DFT results

Rb2PdC2 (rubidium palladium carbide) in P-3m1, #164, (11-20) slab, 10.7 Å film by LDA => electron affinity 1.49 eV
orthorhombic YMnO3 in Pnma, (100) surface, 8.4 Å film by GGA-PBEsol => magnetic moment 0.80 μ_B/atom
AlYO3 (aluminum yttrium oxide) in P3m1, #156 by SevenNet-0 (machine-learned potential) => atomic volume 12.8 Å3/atom [lab value: AlYO3 (P63/mmc): volume 12.34 Å³/atom (diffraction)]
La2Ni2I in P-6m2, (11-20) surface, 8.1 Å film by LDA => specific surface energy 1.14 J m-2
WC-type MoN in P-6m2, (11-20) surface, 4.3 Å film by GGA-PBEsol => DOS near E_F (about ±0.2 eV) 0.733 states/eV per atom
BrClLi2 (11-20) in P3m1, #156, 8.0 Å film by GGA-PBE => ionization energy 7.23 eV
Ag2Na2SSe in P4mm, #99 by GGA-PBE => atomic volume 21.3 Å3/atom
intermetallic TaWCo6 in P4/mmm, #123 by GGA-PBEsol => DOS near E_F (about ±0.4 eV) 0.902 states/eV per atom
Sc3Al2N5 (scandium aluminum nitride) in Immm, #71, (001) slab, 7.6 Å film by GGA-PBEsol => specific surface energy 2.89 J m-2
theta-aluminium oxide (001), 16.5 Å film by GGA-PBE => electron affinity 3.80 eV [lab value: Al2O3 (phase not stated): electron affinity 1.35 eV]
Mg2CdZnO4 in Amm2, (010) surface, 16.0 Å film by PBE+D3 => electron affinity 4.63 eV
Cd2S3Se2Zn3 in Cm, #8 by PET-OMat-S (machine-learned potential) => isotropic shear modulus μ (Hill approximation) 23.98 GPa, Hill Young's modulus E_H 63.03 GPa, largest normal-mode wavenumber at the simulation cell's Brillouin-zone center 299.0 cm⁻¹, alloy formation enthalpy from the Cm parent compounds Cd5S3Se2 and Zn5S3Se2 8.774 meV/atom